Calculated properties

We ran r2SCAN0 on orthorhombic La2TiO5 (+2% biaxial strain in the (010) plane) and found that its computed band gap is 6.2 eV. We ran CHGNet 0.3.0 (machine-learned potential) on Fe3Ni2 in C2/m, No. 12 (+2.4% biaxial strain in the (100) plane) (remark: doubtful: this method may have relaxed the cell to another structure than the given one) and found that its energy relative to the unstrained cell is 7.200 meV/atom and its mean in-plane stress, positive in tension is 4.351 GPa. When Pb4FeRuTa2O12 in I4/mmm, No. 139 is calculated with PBEsol, the volume is 13 Å³/atom. When a sheet of In3GaTe4 (+3% biaxial strain in its plane) is calculated with LDA, the ionization energy is 5.5 eV. When Ca2BiNbO6 in P4/mmm, No. 123 is calculated with PBE, the energy of formation is -2.1 eV/atom. We ran PBEsol on NaMnF3 in Pm-3m, No. 221 and found that its largest spin moment on one atom is 4.046 μB and its highest zone-centre vibration of the computed cell is 520.4 cm⁻¹. We ran PBE on SiGe in Cm, No. 8 and found that its volume is 23 Å³/atom. We ran LDA on an atomically thin sheet of ZrS2 (+4.8% uniaxial strain in its plane, at right angles to a shortest lattice vector, other dimensions held) and found that its computed band gap is 1.0 eV. When SnGe2SiO8 in P2/m (+0.5% biaxial strain in the (001) plane) is calculated with PBEsol (remark: without LO-TO splitting), the top optical phonon is 841 cm-1. When NaZn2 in Fd-3m, No. 227 (at 2.5 GPa) is calculated with PBEsol (remark: without LO-TO splitting), the top optical phonon is 221 cm-1. We ran r2SCAN+rVV10 on Pb2SSe in P4/nmm and found that its density is 7.899 g/cm³, its mean distance to the nearest neighbour is 2.977 Å, its lattice constant a is 4.271 Å, its lattice constant c is 12.11 Å and its mean distance from the Pb site to its 3 nearest neighbours is 3.003 Å. When Ge2SbGaTe5 in P3m1, No. 156 (at 4 GPa) is calculated with LDA, the volume is 26 Å³/atom. When Li2BiNbO6 in R-3, No. 148 (-0.5% biaxial strain in the (0001) plane) is calculated with PET-MAD-S 1.6 (machine-learned potential), the volume is 11 Å³/atom. When Mo2Se3Te in P3m1, No. 156 (-1.5% biaxial strain in the (0001) plane) is calculated with PBE+D3(BJ), the computed smallest direct gap is 1.188 eV. In experiments on Mo2Se3Te (alloy, P63/mmc), the optical gap is 1.42 eV (1 layer, photoluminescence peak). We ran MACE-MPA-0 (machine-learned potential) on Cd2SeTe in P3m1, No. 156 and found that its lowest optical phonon at the zone centre (negative if imaginary) is 31.21 cm⁻¹. When HgZnSSe in R3m, No. 160 is calculated with PBEsol, the shear modulus (Hill average) is 20.09 GPa, the Young's modulus (Hill average) is 54.19 GPa, the elastic constant C11 is 85.08 GPa, the elastic constant C12 is 41.20 GPa, the elastic constant C13 is 44.26 GPa and the elastic constant C33 is 114.1 GPa. When PtBi2 in P31m, No. 157 is calculated with PBE, the lattice constant a is 6.685 Å, the lattice constant c is 6.300 Å, the density is 12.53 g/cm³ and the mean distance to the nearest neighbour is 2.813 Å. In the lab, it shows a = 6.571, c = 6.171 Å (trigonal layered, noncentrosymmetric P31m, single crystal, single-crystal X-ray diffraction). In the lab, PtBi2 (pyrite, Pa-3) shows a density of 13.526 g/cm³ (298 K). We ran WC on AlN in F-43m and found that its mean electron mass is 0.36 m_e. We ran PBEsol on Hg3SSe2 in I-4m2, No. 119 (on the lattice of Cd3SSe2) and found that its lowest optical phonon at the zone centre (negative if imaginary) is 15.95 cm⁻¹. When InGa3Se4 in Cm, No. 8 (+0.75% uniaxial strain along [100]) is calculated with PBE+D3(BJ), the longest distance from In to its first shell of neighbours is 2.633 Å and the mean transverse strain is -0.091 %. We ran MACE-MPA-0 (machine-learned potential) on Tl2Y2S3O in Pm, No. 6 and found that its bulk modulus is 31 GPa. We ran SevenNet-l3i5 (machine-learned potential) on GaAlP2 in P-4m2, No. 115 (-0.5% biaxial strain in the (001) plane) and found that its volume is 21 Å³/atom. When zinc-blende MgSe is calculated with PBE, the shear modulus (Hill average) is 16.31 GPa, the Young's modulus (Hill average) is 43.69 GPa, the energy relative to the wurtzite structure is 5.13 meV/atom, the Poisson's ratio (Hill average) is 0.340 and the longitudinal speed of sound in a polycrystal is 4.589 km/s. When Sr2La2Cr4O11 in Cmmm, No. 65 is calculated with PBE+U, the energy of formation is -2.9 eV/atom.